Computed values

Within PBEsol, zinc-blende SiGe [#216] (biaxially strained by -1% in the (110) plane) is found to have a volume of 21 A^3/atom.
RbCs2Bi [#225] was studied in PET-OMAD-S (machine-learned potential), where its volume equals 48 A^3/atom.
In the lab, PtSb2 (Pa-3) shows a volume of 22.28 Å³/atom (diffraction). Within PBEsol, platinum diantimonide (PtSb2) [#225] is found to have a volume of 23 A^3/atom.
Ba2CoAgC [P4/mmm] (at 3 GPa) was studied in PBEsol, where its volume equals 23 A^3/atom.
AlB3N4 [#115] was studied in PBEsol, where its volume equals 7 A^3/atom.
AuCu2Zn [I-4m2] was studied in r²SCAN, where its volume equals 14 A^3/atom.
In4Se3S [#160] (at p = 0.5 GPa) was studied in r²SCAN+D3(BJ), where its volume equals 28 A^3/atom.
Within PBEsol, MnAg3S4 [#121] is found to have a volume of 21 A^3/atom.
Sc2ZrIn [#123] was studied in AM05, where its volume equals 22 A^3/atom.
Within EAM (force field), WPt [#51] is found to have a volume of 17 A^3/atom.
V3Cr [P4/mmm] was studied in PET-OMat-S (machine-learned potential), where its volume equals 13 A^3/atom.
La6AsP3Se2 [#5] (biaxially strained by +1.6% in the (100) plane) was studied in HSE06, where its volume equals 29 A^3/atom.
Within SevenNet-l3i5 (machine-learned potential), ZrMo3C4 [#139] is found to have a volume of 11 A^3/atom.
Ba2MgF6 [#139] (biaxially strained by +1.5% in the (001) plane) was studied in PET-MAD-S 1.6+D3(BJ) (machine-learned potential), where its volume equals 15 A^3/atom.
Within r²SCAN+D3(BJ)-ATM, Na2YKI5Br [P1] is found to have a volume of 40 A^3/atom.
Na3Li2InO4 [C2] was studied in WC, where its volume equals 14 A^3/atom.
Within PBEsol, HgGaAsTe [#8] (remark: doubtful: it relaxed to a cell whose proportions differ from the given one's by over 8%) is found to have a volume of 28 A^3/atom.
SnZrCl6 [R-3] was studied in HSE06, where its volume equals 29 A^3/atom.
Nb6MoW3 [#38] was studied in PBEsol, where its volume equals 17 A^3/atom.
Within optPBE-vdW, HfRuNiZn [#47] is found to have a volume of 15 A^3/atom.
As measured, BP (F-43m) has a volume of 11.68 Å³/atom (diffraction). wurtzite boron phosphide was studied in PBEsol, where its volume equals 12 A^3/atom.
Within rev-vdW-DF2, Pb2Sn2SeTe3 [#160] is found to have a volume of 32 A^3/atom.
GaB3Sb2As2 [#8] (under uniaxial strain of +2% in the [010] direction) was studied in SOGGA, where its volume equals 18 A^3/atom.
zinc-blende beryllium selenide was studied in LDA, where its volume equals 16 A^3/atom.
Ta3V2CN4 [#187] was studied in PBEsol, where its volume equals 10 A^3/atom.
In experiments on AsO2 (Pnma), the volume is 13.63 Å³/atom (diffraction). Within PET-OMat-S (machine-learned potential), arsenic dioxide (AsO2) [#15] is found to have a volume of 11 A^3/atom.
HgCd2SSe2 [#156] was studied in PET-MAD-S 1.6 (machine-learned potential), where its volume equals 28 A^3/atom.
Ag2SCl6 [#12] was studied in HISS, where its volume equals 24 A^3/atom.
Within PET-MAD-S 1.6 (machine-learned potential), HfTi2C3 [#164] (at p = 10 GPa) is found to have a volume of 12 A^3/atom.
Within PBEsol, Pb3S2Se [P-3m1] is found to have a volume of 27 A^3/atom.
TiNbGe [#59] was studied in PBEsol, where its volume equals 17 A^3/atom.
Within PBEsol, Mg2Pd [#139] is found to have a volume of 18 A^3/atom.